Calculated properties

With HSE06, we obtain for AlGa3Sn4S4 (Pm) (remark: doubtful: it includes the strain energy of another functional's geometry) a formation enthalpy of -0.4 eV atom⁻¹.
Calculations on ordered Mg<sub>0.4</sub>Cd<sub>0.2</sub>Zn<sub>0.4</sub>S (I-4m2) with r2SCAN yield a CBM effective mass of 0.23 m₀.
Calculations on Gd2CN2O2 (P-3m1) with PBEsol+SOC yield a direction-averaged hole mass m<sub>h</sub> (harmonic mean) of 2.737 m₀, a highest spin magnetic moment among all atomic sites of 6.738 μB and a magnitude of the largest atomic orbital magnetic moment of 0.015 μB.
With HSE06, we obtain for In<sub>2</sub>AlAs<sub>3</sub> (Cmcm) (fixed In<sub>2</sub>AlSb<sub>3</sub> cell) a theoretical E<sub>gap</sub> of 0.0 eV.
Calculations on Pb<sub>4</sub>Sn<sub>3</sub>Te<sub>7</sub> (R3m) with PBEsol yield a theoretical E<sub>gap</sub> of 0.3 eV.
With mBEEF, we obtain for USeAs (P4/nmm) an atomic volume of 22 Å3/atom. Experiment gives it a volume of 22.11 Å³/atom (diffraction).
Calculations on SmCsSe<sub>2</sub> (R-3m) with HSE06 yield a theoretical E<sub>gap</sub> of 0.0 eV.
With LDA, we obtain for Cd<sub>2</sub>SnZnO<sub>4</sub> (Imm2) (remark: doubtful: it relaxed to a cell whose proportions differ from the given one's by over 8%) a near-Fermi-level density of states (DOS, window half-width ≈ 0.2 eV) of 0.074 states/eV per atom.
With HSE06+D3, we obtain for C6H6BIO2 (P-1) a lattice parameter along the a axis of 4.867 Å, a unit-cell parameter b of 7.201 Å, a unit-cell edge length c of 11.11 Å, a density ρ of 2.131 g/cm³ and an average nearest-neighbor distance of 1.177 Å. Experimentally, C6H6BIO2 (P-1) has a = 4.913, b = 7.259, c = 11.19 Å (single crystal, 193 K, single-crystal X-ray diffraction, on the paper's own axes).
With PBEsol, we obtain for Ca<sub>8</sub>Pd<sub>5</sub>AuZn<sub>2</sub> (Fmm2) (Fmm2 configuration, 50% heteroatomic pairs) a theoretical E<sub>gap</sub> of 0.0 eV.
Calculations on B2 CoGa (Pm-3m) (-0.75% biaxial strain in the (111) plane) with r2SCAN yield a near-Fermi-level density of states (DOS, window half-width ≈ 0.2 eV) of 0.611 states/eV per atom, a mean Fermi velocity ⟨v<sub>F</sub>⟩ of 2.664 10⁵ m/s, a strain-induced change in total energy of 1.631 meV per atom and an average in-plane stress (tensile positive) of -3.105 GPa.
Calculations on BeZn<sub>4</sub>Se<sub>5</sub> (I-4) (fixed BeCd<sub>4</sub>Se<sub>5</sub> cell) with HSE06 yield a CBM effective mass of 0.13 m₀.